compound  space group  system  method  remark  result  observed
hexagonal diamond silicon  -  +1.2% uniaxial deformation along [1-100]  GGA-PBE  without LO-TO splitting  top zone-centre optical mode 496 cm^-1  unstrained Si (4-layer polytype, P63/mmc): highest zone-centre phonon 516 cm⁻¹ (powder, Raman at room temperature)
stannite silver zinc tin sulfide  -  (110) plane strained biaxially by +0.75%  HSE06@PBE  -  calculated band-gap energy 1.20 eV  -
TiWRu2  P4/mmm  +1.5% biaxial strain in the (001) plane  GGA-PBEsol  -  volume per atom 14.5 Å3/atom  -
tetragonal chromium monoboride  I41/amd, tetragonal  [110]–[001] shear strain: +2.25%  GGA-PBEsol  -  calculated band-gap energy 0.00 eV  unstrained CrB (orthorhombic, Bf type, Cmcm): band gap 0 eV (metallic, no gap)
SnSi11  P-4m2  +2% biaxial strain in the (001) plane  PBE+D2  -  calculated band-gap energy 0.16 eV  -
Sb2 Se1 Te2  R3m, rhombohedral  -  HSE06@PBE  -  calculated minimum direct band gap 0.254 eV  Sb2 Se1 Te2 (alloy, R-3m): band gap 0.24 eV (300 K, infrared transmission)
WC-type vanadium monocarbide  -  -  r²SCAN  -  electronic density of states near the Fermi level (within about 0.2 eV) 0.355 states/eV per atom; mean Fermi velocity ⟨v_F⟩ 3.703 10⁵ m/s; spin polarization near the Fermi level 8.69 %; highest spin moment of any atom 0.784 Bohr magnetons  -
WZ indium(III) phosphide  -  -  AM05  -  volume per atom 25.9 Å3/atom  InP (F-43m): volume 25.27 Å³/atom (diffraction)
Pd1 Pt1 Te4  C2/m, monoclinic  +1.6% biaxial strain in (001), no Poisson relaxation  optB88-vdW  -  electronic density of states near the Fermi level (within about 0.2 eV) 0.452 states/eV per atom  -
Ca2 O6 Sn1 Ti1  P4/mmm, tetragonal  -  GGA-PBEsol  -  volumetric mass density 4.666 g/cc; mean distance to the closest neighbouring atom 2.091 Å; a-axis length 3.942 Å; length of lattice vector c 7.847 Å; avg. NN distance at the Ca site (12 neighbors) 2.784 Å  -
Al1 As1 B2 P2  P3m1, trigonal  -  GGA-PBE  -  ΔH_f -0.17 eV/atom  -
γ-GaSe  R3m  -  PET-OMAD-S+D3(BJ) (machine-learned potential)  without LO-TO splitting  top zone-centre optical mode 307 cm^-1  highest zone-centre phonon 307.4 cm⁻¹ (γ, single crystal, 298 K, A1 mode, Raman scattering)